DFT results

| formula | symmetry | case | experimental value | method | remark | result |
|---|---|---|---|---|---|---|
| CsHf2Br9 | P2/c | S substituting for Br (site 2 of 5), 1 in 36 | - | HSE06 | - | calculated largest gap near E_F 1.997 eV; calculated HOMO-LUMO gap 1.997 eV; net magnetic moment of the simulation cell (spin only) 1 μB; highest spin magnetic moment among all atomic sites 0.624 μB |
| Ba2LaRuO6 | P-1, #2 | Ge_O (site 2 of 3), 1 out of 18 | - | HSE06 | not the ground state; doubtful | calculated largest gap near E_F 1.238 eV |
| tetragonal zircon bismuth vanadate | I4_1/amd, #141 | Cd_V, 1 out of 6 | - | HSE06 | - | calculated largest gap near E_F 1.913 eV; calculated HOMO-LUMO gap 0.000 eV |
| LiSrBi | P4/nmm | Zn substituting for Li, 1 in 8 | - | HSE06 | - | calculated largest gap near E_F 0.298 eV; calculated HOMO-LUMO gap 0.000 eV |
| Al4CN2O | I-42m | neutral N-on-C antisite, 40-atom cell | - | HSE06 | - | calculated largest gap near E_F 2.979 eV; calculated HOMO-LUMO gap 0.000 eV |
| LaSe2 (lanthanum diselenide) | C2/m, #12 | - | LaSe2 (P21/c): band gap = 1.06 eV (film, optical transmission) | HSE06 | - | calculated largest gap near E_F 2.027 eV; calculated HOMO-LUMO gap 2.027 eV |
| Ga4Al2PAs5 | P1, #1 | H_i×, calculated in a cell of 24 atoms | - | HSE06 | - | calculated largest gap near E_F 1.314 eV; calculated HOMO-LUMO gap 0.000 eV |
| Mg2GeO4 | Pbam | neutral Mg vacancy, 28-atom cell | Mg2GeO4 (spinel, Fd-3m): optical gap = 5.1 eV (film, spectroscopic ellipsometry) | WC | - | calculated largest gap near E_F 2.847 eV; calculated HOMO-LUMO gap 0.066 eV |
| MgSc4ZnO8 | R3m, #160 | V_O× (next to 3 Sc and 1 Zn), calculated in a cell of 28 atoms | - | DD-r2SCANH | - | calculated largest gap near E_F 3.707 eV; calculated HOMO-LUMO gap 3.707 eV |
| Ac2O3 (actinium oxide) | P-3m1, #164 | O_i×, calculated in a cell of 30 atoms | - | r2SCAN+D3(BJ) | - | calculated largest gap near E_F 3.915 eV; calculated HOMO-LUMO gap 3.915 eV |
| Cs2LiCrI6 | P-3m1, #164 | O_i×, calculated in a cell of 30 atoms | - | HSE06 | - | calculated largest gap near E_F 1.869 eV; calculated HOMO-LUMO gap 1.869 eV; net magnetic moment of the simulation cell (spin only) 11 μB; highest spin magnetic moment among all atomic sites 3.330 μB |
| Al4PAs3 | Pmn2_1, #31 | - | - | DD-RSH-CAM | - | calculated largest gap near E_F 2.174 eV; calculated HOMO-LUMO gap 2.174 eV |